First-principles data

According to DD-RSH-CAM, InTaO4 (space group Cmmm) has a calculated band gap of 5.0 eV.

According to DFT-PBEsol, Ga2CuTe4 (space group P-42m) has a volume of 28 Å³ per atom.

According to HISS, HgBe3S2Se2 (space group Pmm2) (-0.8% biaxial strain in the (001) plane) has a calculated smallest direct gap of 2.793 eV.

According to GFN1-xTB (tight binding), InGa2AlP4 (space group P-42m) (-0.5% biaxial strain in the (001) plane) has an energy relative to the unstrained cell of 0.361 meV/atom and a mean in-plane stress, positive in tension of -0.501 GPa.

At the PET-OMat-S (machine-learned potential) level, GaMnInF6 (space group P312) (-1.5% isotropic strain within the (0001) plane) shows a lowest optical phonon at the zone centre (negative if imaginary) of 52.75 cm⁻¹.

At the DFT (LDA) level, ZnZrBi (space group P4/nmm) shows a calculated band gap of 0.0 eV.

According to HSEsol, Sc2SbSe (space group P4/mmm) has a density of states within about 0.2 eV of the Fermi level of 0.367 states/eV per atom and a mean Fermi velocity of 6.734 10⁵ m/s.

At the DFT-r2SCAN level, CdNa2SSe (space group Cm) shows a volume of 24 Å³ per atom.

At the DFT-PBEsol level, LiScTe2 (space group R3m) shows an electron effective mass of 0.67 electron masses.

According to optB88-vdW, AlTiC2 (space group P-6m2) has a formation energy of -0.1 eV per atom.

At the BEEF-vdW level, Zr2Hf2C (space group P4/mmm) shows a volume of 19 Å³ per atom.

According to PBEsol+DMFT, NiAsTe (space group Pmn21) has a largest lasting moment of a d shell in the paramagnet of 0.096 μB, a largest instantaneous moment of a d shell of 1.021 μB and a mass enhancement of the quasiparticles of 1.183.

According to DFT-PBEsol, InK2I5 (space group C2) has a formation energy of -1.2 eV per atom.

At the DFT-HSE06 level, Cd2Zn2SeTe3 (space group C2) shows a formation energy of -0.6 eV per atom.

According to SevenNet-0 (machine-learned potential), InAl4CuO8 (space group R3m) has a shear modulus (Hill average) of 74.88 GPa, a Young's modulus (Hill average) of 197.7 GPa, an elastic constant C11 of 280.1 GPa, an elastic constant C12 of 123.9 GPa, an elastic constant C13 of 124.6 GPa and an elastic constant C33 of 351.2 GPa.

At the DFT-r2SCAN level, GaPOS3 (space group P1) (uniaxially strained by -1.2% along [001]) shows a longest distance from S to its first shell of neighbours of 2.285 Å and a mean transverse strain of 0.215 %.

According to SevenNet-0 (machine-learned potential), MgSbAs (space group I212121) has a shear modulus (Hill average) of 9.69 GPa, a Young's modulus (Hill average) of 26.51 GPa, a highest zone-centre vibration of the computed cell of 243.0 cm⁻¹, an energy of mixing from MgAs2 and MgSb2 in the I4122 structure of -19.32 meV/atom, a Poisson's ratio (Hill average) of 0.368 and a longitudinal speed of sound in a polycrystal of 3.249 km/s.

At the DFT (LDA) level, GaInCu2Te4 (space group I-42m) (+1% isotropic strain within the (001) plane) shows a volume of 28 Å³ per atom.

At the DFT-HSE06 level, InZnTi4O2 (space group P-6m2) shows a lowest optical phonon at the zone centre (negative if imaginary) of 72.88 cm⁻¹.

At the DFT-PBEsol level, AlGa2BN4 (space group P-42m) shows a long-wavelength refractive index (mean over directions) of 2.345 and a birefringence (extraordinary less ordinary index) of 0.030.

According to HISS+SOC, VScO4 (space group Cmcm) has a calculated band gap of 5.4 eV. Experiment gives VScO4 (I41/amd) an optical gap of 3.49 eV (77 K, lowest band of the luminescence excitation spectrum).

According to SevenNet-l3i5 (machine-learned potential), InCo2Ge2 (space group P-3m1) has a formation energy of -0.1 eV per atom.

According to DFT-r2SCAN, AuPdTi2 (space group Fm-3m) has a density of 10.12 g/cm³, a mean distance to the nearest neighbour of 2.771 Å, a lattice constant a of 6.399 Å and a mean distance from the Ti site to its 8 nearest neighbours of 2.771 Å.

At the SevenNet-0 (machine-learned potential) level, Tl2Ba3O5Se (space group P4/mmm) shows a volume of 21 Å³ per atom.